DFT (LDA) run on CuSiSO2 (Pmc21) (remark: doubtful: it includes the strain energy of another functional's geometry) finished: formation energy per atom = -1.49 eV/atom
PET-OMat-S (machine-learned potential) run on Mg2Au4Se3S5 (P1) finished: formation energy per atom = -0.38 eV/atom
vdW-DF-cx run on chalcopyrite ZnSiAs2, under 1.5 GPa finished: volume per atom = 21.7 Å3/atom
PET-MAD-S 1.6 (machine-learned potential) run on BaAu2GaGe (barium gold gallium germanide) (I-4m2) (remark: without LO-TO splitting) finished: ω_max(Γ) = 162 1/cm
optB88-vdW run on orthorhombic PdSi, (001) biaxial strain, ε = -3% finished: near-Fermi-level density of states (DOS, window half-width ≈ 0.2 eV) = 0.293 states/eV per atom, strain energy Es = 16.23 meV atom⁻¹, mean in-plane normal stress in the tension-positive convention = -5.789 GPa
DFT (LDA) run on In2Ga3As2Sb3 (Imm2) (remark: doubtful: it includes the strain energy of another functional's geometry) finished: formation energy per atom = -0.13 eV/atom
r²SCAN+D3(BJ)-ATM run on anticotunnite Li2O, (001) biaxial strain, ε = -2.4% finished: theoretical minimum direct energy gap = 7.078 eV
PET-OMat-S (machine-learned potential) run on Mo2N (R-3m) (remark: without LO-TO splitting) finished: ω_max(Γ) = 541 1/cm
DFT-PBEsol run on NbHfTaC3 (niobium hafnium tantalum carbide) (Imm2) finished: formation energy per atom = -0.80 eV/atom
DFT-r2SCAN run on Cd3Ir2Ag intermetallic (P4/mmm) finished: lattice parameter a = 3.278 Å, c-axis length = 9.566 Å, volumetric mass density = 13.40 g/cm3, average nearest-neighbor distance = 2.791 Å
DFT-HSE06 run on ScInAl2N4 (scandium indium aluminum nitride) (C2/m) (remark: doubtful) finished: directional harmonic mean hole mass ⟨1/mh*⟩⁻¹ = 0.572 m_0
r²SCAN+rVV10 run on La4Cr4SeS (C2/m) (remark: not the ground state; doubtful) finished: volume per atom = 23.1 Å3/atom
DFT-PBEsol run on Na2LiSb (P63/mmc) finished: volume per atom = 25.5 Å3/atom
HSEsol run on W2IrCo intermetallic (P4/mmm), in the W2IrRh lattice finished: theoretical energy gap = 0.00 eV
DFT-PBEsol run on SrCa2Al intermetallic (P4/mmm) finished: wavenumber of the lowest-lying optical phonon at the Brillouin zone centre (negative if imaginary) = 65.74 1/cm, phonon-induced electrical resistivity parallel to the basal plane at 300 K = 37.35 μΩ·cm, c-axis electron-phonon resistivity at 300 K = 26.84 μΩ·cm, electron-phonon coupling constant λ = 0.348, electronic MFP λe (T = 300 K) = 5.472 nm
DFT-r2SCAN run on FrCsAgAlCl6 (F-43m) finished: wavenumber of the lowest-lying optical phonon at the Brillouin zone centre (negative if imaginary) = 50.24 1/cm, average ε∞ = 3.187, n_avg (long-wavelength limit, mean over directions) = 1.785, birefringence n∥ − n⊥ relative to the optic axis = 0.000
DFT-r2SCAN run on FrGaO2 (I-42d) finished: wavenumber of the lowest-lying optical phonon at the Brillouin zone centre (negative if imaginary) = 54.11 1/cm, average ε∞ = 3.521, n_avg (long-wavelength limit, mean over directions) = 1.877, birefringence n∥ − n⊥ relative to the optic axis = -0.010
DFT-r2SCAN run on Ag5AuO4 (silver gold oxide) (C2/m) finished: near-Fermi-level density of states (DOS, window half-width ≈ 0.4 eV) = 0.509 states/eV per atom, highest phonon frequency at q = 0 for the cell used in the calculation = 591.9 1/cm, mixing energy relative to Au3O2 and Ag3O2 in the R-3m structure = -15.02 meV atom⁻¹
DFT-HSE06 run on TaPt5 intermetallic (Cmmm) finished: near-Fermi-level density of states (DOS, window half-width ≈ 0.2 eV) = 0.545 states/eV per atom
MS2 run on CaMn2As2 (calcium manganese arsenide) (P-3m1), +3% biaxial strain in (0001), no Poisson relaxation (remark: not the ground state) finished: magnetic moment = 1.97 Bohr magnetons per atom
MACE-MPA-0 (machine-learned potential) run on Cr8Al3B (P422), on the lattice of W8Al3B (remark: without LO-TO splitting) finished: ω_max(Γ) = 434 1/cm
DFT-PBEsol run on HfTiRuPtSb2 (Cc), +2.4% uniaxial strain along [010] finished: volume per atom = 20.0 Å3/atom
PBEsol+D3(BJ) run on rock-salt CaO (Fm-3m) finished: formation energy per atom = -3.32 eV/atom [measured: formation enthalpy = -151.7 kcal/mol (rock salt)]
DFT-HSE06 run on In2Ga2P2SbAs (P2) finished: As–neighbour distance averaged over the 4 closest atoms = 2.563 Å, Sb–neighbour distance averaged over the 4 closest atoms = 2.667 Å
DFT-HSE06 run on wurtzite AlAs, under 1 GPa finished: theoretical energy gap = 2.42 eV [measured: AlAs (zincblende, F-43m) at ambient pressure: band gap = 2.15 eV (300 K, indirect, excitonic gap, photoluminescence)]
optB86b-vdW run on Pd2CoAu intermetallic (P4/mmm) finished: volume per atom = 14.6 Å3/atom
DFT-PBEsol run on ZnAsTe (Pmn21) finished: volume per atom = 22.8 Å3/atom
DFT-PBEsol run on NiAl intermetallic (Pmmn) (remark: without LO-TO splitting) finished: ω_max(Γ) = 384 1/cm
DFT-PBEsol run on AgInSn intermetallic (Ima2) finished: incompressibility = 67 GPa
DFT (LDA) run on InBr (indium bromide) (Fm-3m) finished: volume per atom = 32.2 Å3/atom [measured: InBr (Cmcm): volume = 32.67 Å³/atom (diffraction)]
DFT-PBEsol run on K2LiAs (potassium lithium arsenide) (R3m) finished: average electron effective mass = 0.11 m_0
DFT-r2SCAN run on bromellite (BeO) finished: volume per atom = 6.9 Å3/atom [measured: volume = 6.90 Å³/atom (diffraction)]